Q: What does r2SCAN meta-GGA give for orthorhombic Os-Be compound Os$_{2}$Be (Pnma)?
A: The calculated band gap is 0.00 eV.

Task: estimate the r2SCAN meta-GGA result for tetragonal MnSe (manganese selenide) (P4/nmm).
Answer: volume 24.8 Å³ per atom
As measured, MnSe (P63mc) has a volume of 24.70 Å³/atom (diffraction).

Q: What does r2SCAN meta-GGA give for trigonal Mn$_{3}$O(CN$_{2}$)$_{2}$ (P-3m1)?
A: The density is 3.90 g/cm³, the energy above competing phases is 31 meV/atom and the cohesive energy is 5.30 eV/atom.

Q: What does r²SCAN+U give for cubic InVF$_{3}$ (indium vanadium fluoride) (Pm-3m)?
A: The net magnetic moment is 0.00 μB per atom.